{"formula": "cubic barium titanium oxide", "sg": "#221", "xc": "r2SCAN+D3(BJ)-ATM", "average volume per atom [Å^3/atom]": 12.7, "lab value": "volume = 12.86 Å³/atom (diffraction)"}
{"formula": "Li2Si", "sg": "#166", "case": "V_Si (q = 0), 24-atom simulation cell", "xc": "revPBE", "DOS within ~0.4 eV of EF [states/eV per atom]": 0.264}
{"formula": "TaWMo2P4", "sg": "#8", "case": "P_i (q = 0), 24-atom supercell, referenced to the pure elements", "xc": "PBE", "energy of formation [eV]": 4.58}
{"formula": "zinc-blende cadmium selenide", "sg": "#216", "xc": "PET-MAD-S 1.6 (machine-learned potential)", "average volume per atom [Å^3/atom]": 28.9, "lab value": "CdSe (P63mc): volume = 28.05 Å³/atom (diffraction)"}
{"formula": "In4Al2B2Sb3As5", "sg": "#38", "xc": "LDA", "heat of formation [eV/atom]": 0.01}
{"formula": "LaAlO3", "sg": "Imma", "case": "neutral La vacancy, 40-atom cell, from the pure elements", "xc": "SevenNet-0 (machine-learned potential)", "energy of formation [eV]": 11.62}
{"formula": "In2CO", "sg": "#187", "xc": "PBEsol", "lattice parameter a [angstrom]": 3.872, "unit-cell parameter c [angstrom]": 4.724}
{"formula": "TaGe2", "sg": "P6222", "case": "(0001) surface, 13.5 Å film", "xc": "PBE", "workfunction [eV]": 4.21}
{"formula": "(010) In2AlPAs2 surface", "sg": "#8", "case": "8.4 Å thin film", "xc": "r2SCAN", "remark": "doubtful: it includes the strain energy of another functional's geometry", "surface formation energy [J m-2]": 0.69}
{"formula": "BiSbSe2Te", "case": "Cl_Te in a sheet, 1-in-7 replacement", "xc": "LDA", "workfunction [eV]": 4.85}
{"formula": "Al2GaN3", "sg": "I4/mmm", "xc": "LDA", "theoretical widest DOS gap near the Fermi level EF [eV]": 2.341, "theoretical HOMO-LUMO gap [eV]": 2.341, "lab value": "Al2GaN3 (alloy, P63mc): band gap = 4.87 eV (film, optical transmittance and reflectance)"}
{"formula": "InGa2AlSb4", "sg": "#160", "case": "Sb_i (q = 0), 32-atom supercell, referenced to the pure elements", "xc": "r2SCAN", "remark": "doubtful", "energy of formation [eV]": 3.35}
{"formula": "(0001) beta-silicon nitride surface", "sg": "#176", "case": "4.4 Å thin film", "xc": "WC", "remark": "doubtful: it includes the strain energy of another functional's geometry", "surface formation energy [J m-2]": 3.00, "lab value": "Si3N4 (phase not stated): mean surface energy = 1.8 J/m² (powder, clean, not oxidised)"}
{"formula": "(110) Ru2HgSi surface", "sg": "#123", "case": "8.3 Å thin film", "xc": "PBEsol", "DOS within ~0.2 eV of EF [states/eV per atom]": 1.049}
{"formula": "TaWS2Se2", "sg": "#156", "case": "Sb_Se (next to 3 Ta), 12.5% Sb doping", "xc": "PBE+D3(BJ)", "DOS within ~0.4 eV of EF [states/eV per atom]": 0.304}
{"formula": "In3P2As", "sg": "I-4m2", "case": "(100) surface, 4.3 Å film", "xc": "HSE06", "EA [eV]": 3.28}
{"formula": "(11-20) Ti3NbCN3 surface", "sg": "#160", "case": "4.5 Å thin film", "xc": "PBEsol", "mean NN distance [angstrom]": 2.053, "slab thickness between the outermost nuclei [angstrom]": 3.189, "shortest interatomic distance [angstrom]": 2.000}
{"formula": "Ru2SnSeS2", "sg": "#7", "xc": "PBEsol", "shortest interatomic distance [angstrom]": 2.255}
{"formula": "Ga2AlN3", "sg": "#186", "case": "V_N (q = 0) (next to 3 Al and 1 Ga), 48-atom simulation cell", "xc": "PBE", "remark": "doubtful", "net spin magnetization integrated over the cell [μB]": 0.438, "largest on-site spin moment [μB]": 0.013}
{"formula": "(100) ordered Si0.5Ge0.5 surface", "sg": "#119", "case": "7.9-Å-thick slab passivated with hydrogen", "xc": "HSE06", "E_vac − E_VBM [eV]": 4.98}
{"formula": "NbMoS4", "case": "Bi substituting for Mo in a sheet, under -1% of biaxial strain in its plane, 16.7% Bi", "xc": "PBE", "DOS within ~0.4 eV of EF [states/eV per atom]": 0.371}
{"formula": "galena (lead sulphide)", "xc": "PBEsol", "remark": "doubtful: it includes the strain energy of another functional's geometry", "heat of formation [eV/atom]": -0.54, "lab value": "formation enthalpy = -100 kJ/mol (298 K)"}
{"formula": "WMoS2Te2", "sg": "#8", "case": "2D sheet, 1-layer-thick film", "xc": "LDA", "E_vac − E_VBM [eV]": 5.21}
{"formula": "InSb3Se3Te3", "case": "2D sheet", "xc": "HSE06@PBE", "theoretical band gap Eg [eV]": 0.86}
{"formula": "Sn4S6TeSe", "sg": "#8", "xc": "PBE", "ΔH_mix relative to Sn2S3Se (Ima2) and Sn2S3Te (Ima2) [meV atom⁻¹]": 0.263}
{"formula": "(100) Cd2ZnS3 surface", "sg": "#5", "case": "12.0 Å thin film", "xc": "PBEsol", "mean NN distance [angstrom]": 2.360, "slab thickness between the outermost nuclei [angstrom]": 10.45, "shortest interatomic distance [angstrom]": 2.256}
{"formula": "wurtzite AlAs", "sg": "P63mc", "case": "(11-20) surface, 6.1 Å film", "xc": "PBEsol", "E_vac − E_VBM [eV]": 5.48, "lab value": "AlAs (F-43m): ionisation energy = 6 eV"}
{"formula": "InGaAl3As5", "sg": "R3m", "case": "Si substituting for Al (site 3 of 3), 1 in 12", "xc": "PBE", "theoretical HOMO-LUMO gap [eV]": 0.000}
{"formula": "TiPt3SSe7", "sg": "#6", "case": "S_Pt (q = 0) (next to 2 S and 4 Se), 24-atom simulation cell", "xc": "r2SCAN+rVV10", "remark": "doubtful: the average over energy may be far from the value at the Fermi level itself, and can even change the other way", "DOS within ~0.4 eV of EF [states/eV per atom]": 0.203}
{"formula": "Hg6SeTe5", "sg": "Cm", "case": "(010) surface, 20.5 Å film", "xc": "PBEsol", "E_vac − E_VBM [eV]": 4.86}
{"formula": "W3MoTe4Se4", "sg": "#6", "xc": "optB86b-vdW", "DOS within ~0.4 eV of EF [states/eV per atom]": 0.283}
{"formula": "Hf3ZrSe5S3", "case": "2D sheet", "xc": "PBEsol", "remark": "doubtful: it includes the strain energy of another functional's geometry", "heat of formation [eV/atom]": -1.41}